## LiPbBrF2 (P4mm)
r2SCAN+rVV10 results
net magnetization: 0.00 μB per atom

## MnPF6 (R-3)
r2SCAN+U results
maximum local moment m_max: 5.05 Bohr magnetons
magnetization: 0.00 T
energy change from FM to the most stable non-FM ordering: -14 meV per magnetic atom

## Y3AlO6 (Cmc21, orthorhombic)
HSE06 results
ε_s: 13.3

## β-Sn (I41/amd, tetragonal)
r2SCAN results
volume: 27.6 Å3/atom
experimental value: volume = 27.06 Å³/atom (298 K, diffraction)

## LiCaC2N (C2/m, monoclinic), spin-unpolarized
r2SCAN results
ΔE_f: -0.55 eV atom⁻¹

## Li2NiGaO4 (P-1)
r2SCAN+U results
volume: 8.6 Å3/atom

## Ag2Ta4O11 (C2, monoclinic)
HSE06 results
theoretical min. direct gap: 3.91 eV
experimental value: Ag2Ta4O11 (R-3c): band gap = 3.9 eV (powder)

## BaSr2S3 (P63/mmc, hexagonal)
HSE06 results
theoretical min. direct gap: 3.67 eV